DFT results

We ran r2SCAN meta-GGA on La2PdIn8 in P4/mmm and found that its density is 7.70 g/cm³, its energy above competing phases is -1 meV/atom, its cohesive energy is 3.41 eV/atom and its states at Fermi level is 0.43 per eV per atom.
When cubic Au3Na4 in I-43d, cubic is calculated with GGA-PBEsol, the formation energy is -0.09 eV per atom.
We ran r2SCAN+rVV10 on rhombohedral Ca2IN in R-3m, rhombohedral and found that its density is 4.09 g/cm³, its energy above competing phases is -106 meV/atom and its cohesive energy is 4.09 eV/atom.
Experimentally, K3VO4 (I-42m) has a volume of 17.82 Å³/atom (diffraction). When K3VO4 in I-42m is calculated with r2SCAN meta-GGA, the volume is 18.5 Å³ per atom.
We ran r2SCAN+rVV10 on cubic IrPTi in F-43m, cubic (remark: without LO-TO splitting) and found that its highest zone-center phonon frequency is 297 cm⁻¹.
When orthorhombic AgNaSe in Pca2_1, orthorhombic is calculated with r2SCAN meta-GGA, the net magnetic moment is 0.00 μB per atom.
We ran r2SCAN meta-GGA on tetragonal Ge2Ir2Sr in I4/mmm, tetragonal and found that its net magnetic moment is 0.00 μB per atom.
When rhombohedral BHTi in R-3m, rhombohedral is calculated with r2SCAN meta-GGA, the phonon-limited resistivity at 300 K along the best direction in r2SCAN is 8.37 μΩ cm, the ratio of the highest to the lowest resistivity by direction in r2SCAN is 1.11, the phonon-limited resistivity at 77 K by Ziman's formula is 0.40 μΩ cm, the rise of the phonon-limited resistivity with temperature at 300 K in r2SCAN is 0.51 % per K, the Drude lifetime of the electrons at 300 K in r2SCAN is 42.1 fs and the plasma energy in r2SCAN is 3.66 eV.